[OFR2] ReMn2Ga [Fm-3m]: volume = 12 Å³/atom
[AM05] Al3Zn3Cu3Ni2Co [#35] (remark: doubtful: it includes the strain energy of another functional's geometry): ΔH_mix relative to NiCuZnAl (P4mm) and CoCuZnAl (P4mm) = 4.795 meV per atom
[HSE06 hybrid DFT] AlCsTe2 [#15]: effective mass of electrons = 0.67 m₀
[WC] RbTcF6 [Fm-3m], +1% biaxial strain in the (110) plane (remark: doubtful: the average over energy may be far from the value at the Fermi level itself, and can even change the other way): average DOS within approximately ±0.2 eV of the Fermi level = 2.087 states/eV per atom
[DFT (PBEsol)] Hg2Mg2TeSe3 [#8]: Voigt–Reuss–Hill shear modulus = 13.83 GPa, E_VRH = 37.64 GPa, maximum zone-centre vibrational frequency of the computational cell = 284.4 cm^-1, ΔH_mix relative to MgHgSe2 (Cm) and MgHgTe2 (Cm) = 9.006 meV per atom, Poisson's ratio (Voigt–Reuss–Hill average) = 0.361, vL (polycrystal) = 3.299 km s⁻¹
[SevenNet-0 (machine-learned potential)] Fe2Co3Ni [P4mm]: volume = 11 Å³/atom
[HSE06 hybrid DFT] Pb6S3SeTe2 [#12], [010]–[100] shear strain: +3.6%: average nearest-neighbour interatomic distance = 2.995 Å, minimum first-shell distance around Te = 3.157 Å, largest Te–ligand distance in the first coordination shell = 3.281 Å
[TM] PdMoHf2 [#123]: formation energy from the elements = -0.4 eV atom⁻¹
[PET-OMat-S (machine-learned potential)] SnPb4Se2Te3 [#160]: volume = 33 Å³/atom
[Stillinger-Weber (force field)] CdTe, uniaxial strain ε = +2% along [001]: volume = 35 Å³/atom; vs lab value: unstrained CdTe (F-43m): volume 34.01 Å³/atom (diffraction)
[DFT (PBEsol)] RbGeAs [#156] (remark: doubtful): mean electronic dielectric constant ε∞ = 12.47, direction-averaged n(0) = 3.531
[PET-OMAD-S (machine-learned potential)] Al2Cs2Sb2S [#12]: bulk modulus K = 22 GPa